Computed values

LiFeP in P4/nmm, (100) facet, 5.5 Å thick
functional: PBE
remark: doubtful
E_vac − EF: 4.27 eV

L12 TaCo3 in Pm-3m, (111) surface, 4.1 Å film
functional: PBE
E_vac − EF: 4.53 eV

ReTe2 in Pa-3, (110) surface, 4.6 Å film
functional: PBEsol
E_vac − EF: 4.39 eV

HfNiSi, (110) film, about 10 Å thick (on the ordered crystal's own axes), with Sc for the outermost Hf
functional: PBEsol
E_vac − EF: 3.72 eV

W2MoReS8, isolated sheet
functional: PBE
E_vac − EF: 4.02 eV

orthorhombic PtSi in Pnma, (001) surface, 14.9 Å film
functional: PBE
E_vac − EF: 4.74 eV
expt.: PtSi (Pnma): work function = 5.4 eV (300 K)

In2GaAsSb2 in Imm2, (010) facet, 6.6 Å thick
functional: PBEsol
E_vac − EF: 4.64 eV

orthorhombic nickel monosilicide in Pnma, (001) facet, 11.0 Å thick
functional: PBEsol
E_vac − EF: 4.47 eV
expt.: NiSi (Pnma): work function = 4.84 eV (approximate value)

ordered Ta0.5Nb0.5C, thin film exposing the (110) face, around 11 Å thick, {100} surface in the parent cubic setting, substitutional W on the outermost Nb sites
functional: PBEsol
E_vac − EF: 3.99 eV

GeBiSbTe4 in Cm, sheet, 2 layers
functional: LDA
remark: doubtful
E_vac − EF: 5.42 eV

Hf2Sn2Te3SSe4, isolated sheet
functional: PBE
remark: doubtful
E_vac − EF: 5.54 eV

YAl2Si2 in P-3m1, (11-20) facet, 6.3 Å thick
functional: WC
E_vac − EF: 4.08 eV

ordered ZrSi0.5Ge0.5 in Pmn2_1, (010) facet, 7.0 Å thick
functional: PBEsol
E_vac − EF: 2.80 eV

BeCoNiGe in F-43m, (110) facet, 5.8 Å thick
functional: PBE
E_vac − EF: 4.92 eV

AuCu3-type ScIn3 in Pm-3m, (111) surface, 5.1 Å film
functional: PW91
E_vac − EF: 3.50 eV

CoNiGeSi in P21/m, (010) surface, 8.1 Å film
functional: PBEsol
E_vac − EF: 4.65 eV

ordered MoS0.25Te1.75 in Pm, isolated sheet, 2L
functional: PBE+D3(BJ)
remark: doubtful
E_vac − EF: 4.37 eV

TaSiC2 in P6_3mc, (10-10) facet, 8.3 Å thick
functional: PBEsol
E_vac − EF: 4.95 eV

zincblende gallium bismuthide, (110) facet, 11.2 Å thick
functional: vdW-DF-cx
E_vac − EF: 3.97 eV

SnSi2CGe2 in I-4m2, (100) facet, 7.3 Å thick
functional: r2SCAN
E_vac − EF: 4.96 eV

rutile molybdenum dioxide in P4_2/mnm, (100) facet, 11.7 Å thick
functional: LDA
remark: doubtful
E_vac − EF: 4.93 eV
expt.: MoO2 (monoclinic distorted rutile, P21/c): work function = 5.15 eV (VLEED)

PtCu2Al2 in C2/m, (001) facet, 8.9 Å thick
functional: PBEsol
E_vac − EF: 3.87 eV

AuCuSn2 in P-3m1, (10-10) facet, 7.5 Å thick
functional: PBEsol
E_vac − EF: 4.18 eV

IrInBi in F-43m, (110) facet, 11.4 Å thick
functional: LDA
E_vac − EF: 4.62 eV